formula, symmetry, system, experiment, method, remark, electron affinity [eV]
Cs2 I6 Pd1(100), I4/mmm, 13.8 Å thick layer, -, HSE06@PBE, -, 5.13
Cd2 Pb3 Se1 Te4(11-20), R-3m, 4.4 Å thick layer, -, PBEsol, -, 3.87
H1 Se1 Y1(11-20), P-6m2, 5.7 Å thick layer, -, PBEsol, -, 3.19
wurtzite AlP(11-20), -, 3.9 Å thick layer, -, rSCAN, -, 3.74
Ga2 In1 P3(11-20), P3m1, 7.9 Å thick layer, -, PBEsol+D3, -, 4.13
S1 Se1 W1, Imm2, "two-dimensional (2D) nanosheet, 2-layer stack", -, LDA, -, 4.09
Al1 Ga1 In1 P3(11-20), P3m1, 8.0 Å thick layer, -, LDA, -, 4.22
epsilon-InSe, -, "two-dimensional (2D) nanosheet, 2-layer stack", "InSe (layered, R3m): electron affinity = 4.45 eV (few layers)", rSCAN, -, 4.51
Te1 Zn1, -, "(10-10)-oriented film, approximately 7 Å thick", -, PBEsol, -, 3.45
Mg1 Se2 Zn1(11-20), P3m1, 8.2 Å thick layer, -, r²SCAN+rVV10, -, 3.39
Sb2 Se3, Pnma, "two-dimensional (2D) nanosheet, 1-layer slab", Sb2 Se3 (Pnma): electron affinity = 4.15 eV, r²SCAN+rVV10, -, 4.32
Mg2 O3 Zn1(100), C2/m, 6.4 Å thick layer, -, HSE06@PBE, -, 2.57
Mo2 S6 W1, Cm, "two-dimensional (2D) nanosheet, 1-layer slab", -, HSE06, -, 4.02
Cd2 Te3 Zn1(11-20), P3m1, 4.5 Å thick layer, -, PW91, -, 2.99
Al1 C2 V1(11-20), R3m, 4.9 Å thick layer, -, PBE, -, 4.02
ZrPtGe, F-43m, "(110) surface, 4.3 Å film", -, PBEsol, -, 3.98
Ga1 Se1, -, two-dimensional (2D) nanosheet, -, PBE, -, 3.27
Ge4 Se3 Sn2 Te3(010), Cm, 18.8 Å thick layer, -, PBEsol, -, 4.18
Br1 F1 Pb1(100), P4/nmm, 4.1 Å thick layer, -, PBEsol, -, 3.44
rock-salt PbTe(110), Fm-3m, 11.5 Å thick layer, PbTe (Fm-3m): electron affinity = 4.6 eV (photoemission), vdW-DF2, -, 4.36
S1 Se4 Te3 Zr4, -, two-dimensional (2D) nanosheet, -, HSE06, "doubtful: the step to a band edge, which was taken from another method's bands, may not hold here", 4.92
MgSnP2, I-42d, "(110) surface, 4.2 Å film", -, HSE06@PBE, -, 3.91
Ge1 S1 Se1, -, two-dimensional (2D) nanosheet, -, PBE, doubtful, 5.54
c-BP(110), -, 16.1 Å thick layer, -, rSCAN, -, 5.13